Computed values

compound  symmetry  system  theory  remark  result  experiment
Au₂LiNaF₈  C2/m  -  DFT-PBEsol  doubtful: two programs disagree under PBEsol  lowest optical phonon at the zone centre (negative if imaginary) -29.23 cm⁻¹  -
Sr2CaZn3  P4/mmm  -  DFT-HSE06  doubtful: it includes the strain energy of another functional's geometry  formation energy -0.1 eV per atom  -
RbCuTe  P63/mmc  -  BEEF-vdW  without LO-TO splitting  highest zone-center phonon 145 cm⁻¹  -
RhCsSe₂  R3m  -  DFT-PBEsol  -  lowest optical phonon at the zone centre (negative if imaginary) 64.37 cm⁻¹; mean lattice thermal conductivity at 300 K 4.533 W/(m K); lattice thermal conductivity across the c axis at 300 K 5.687 W/(m K); lattice thermal conductivity along the c axis at 300 K 2.227 W/(m K); mean lattice thermal conductivity at 300 K with a single isotope of each element 4.585 W/(m K)  -
manganese monoxide (MnO)  R3m  -  DFT-HSE06  -  volume 13 Å³ per atom  MnO (Fm-3m): volume = 10.97 Å³/atom (diffraction)
La4Rh4AgAu  C2/m  -  DFT-PBEsol  -  mean distance from Au to its 2 nearest neighbours 2.709 Å; mean distance from Ag to its 2 nearest neighbours 2.714 Å  -
GeSiO4  Cmmm  +0.8% biaxial strain in the (010) plane  MACE-MPA-0 (machine-learned potential)  -  volume 9 Å³ per atom  -
Ti₃CN₂  I4/mmm  -  PET-OMAD-S (machine-learned potential)  -  shear modulus (Hill average) 177.6 GPa; Young's modulus (Hill average) 436.2 GPa; elastic constant C11 497.3 GPa; elastic constant C12 193.1 GPa; elastic constant C13 118.9 GPa; elastic constant C33 552.4 GPa  -
TiNiGa  I4mm  -  DFT (LDA)  -  formation energy -0.5 eV per atom  -
GdCuO2  P63/mmc  -1% biaxial strain in the (0001) plane  DFT-r2SCAN  -  lowest optical phonon at the zone centre (negative if imaginary) 29.01 cm⁻¹  -
NiRh₂LaB  P4/mmm  -  vdW-DF3-opt2  -  volume 15 Å³ per atom  -
CdI2-type tin(IV) selenide  -  -  HLE17  -  calculated band gap 1.0 eV  band gap = 1.02 eV